Simulation summary

an optimally tuned hybrid (PBE-based) gives Ag3PS4 (space group Pmn21) a tuned fraction of short-range exact exchange of 28.2 % and a spread of the WF selected for tuning of 3.33 Å².
HSE06 predicts that Ga₈GeO₁₄ (space group No. 26) has a calculated energy gap of 3.39 eV.
HSE06+D3 gives Bi₂WO₆ (space group No. 12) a ΔHf of -1.65 eV/atom. When Bi2WO6 (Pca21) is measured, the formation enthalpy is -1441 kJ/mol (oxide-melt solution calorimetry).
r²SCAN gives Ti₆C (space group No. 163) (spin-restricted) a ΔHf of -0.26 eV/atom.
PBEsol predicts that WC-type VN (space group No. 187) has a bulk modulus K of 364 GPa. In the lab, VN (B1, Fm-3m) shows a bulk modulus of 268 GPa (film on MgO substrate).
r2SCANh predicts that MnTaO₄ (space group No. 2) has a net magnetization of 0.00 μB per atom.
r2SCAN+rVV10 gives the (010) surface of Si2Se (space group Cmcm) an E_surf of 0.15 J m⁻².
HSE06 predicts that ZrMoO₅ (space group No. 15) has an ε∞ of 3.34, a wavenumber of the lowest optical phonon at the Γ point of 45 cm⁻¹ and a top of the phonon spectrum at Γ with the LO–TO correction applied of 1008 cm⁻¹.
r²SCAN predicts that Lu₃Pd (space group No. 62) has a density of 10.16 g cm⁻³, an energy above the convex hull of competing phases of 9 meV per atom, an atomization energy per atom of 4.74 eV/atom and a DOS(EF) of 0.99 per eV per atom.
HSE06 gives Sr₂MgTeO₆ (space group No. 12) a calculated Eg^dir of 4.73 eV, a density of 5.66 g cm⁻³ and an energy above the convex hull of competing phases of -51 meV per atom.
HSE06 predicts that CdCN₂ (space group No. 166) has a calculated Eg^dir of 3.68 eV, a density of 4.75 g cm⁻³ and an energy above the convex hull of competing phases of 99 meV per atom.
r²SCAN gives BaSrCaWO₆ (space group No. 8) a ΔHf of -3.05 eV/atom.
r²SCAN predicts that Tm₂Si₉B₃₆C (space group No. 8) (remark: 4f moments left out) has a net magnetization of 0.00 μB per atom.
r2SCANh gives Bi₁₅ScZr₈O₄₀ (space group No. 1) a calculated energy gap including spin-orbit interaction of 2.87 eV, a density of 8.90 g cm⁻³ and an energy above the convex hull of competing phases of 66 meV per atom.
RPA on RPBE's orbitals, for r2SCAN+rVV10's lowest face predicts that CrB-type NbB (space group Cmcm) has an E_surf (RPA) of 3.45 J m⁻².
r²SCAN predicts that SrPd₂Zn₂ (space group No. 139) has a ΔHf of -0.59 eV/atom.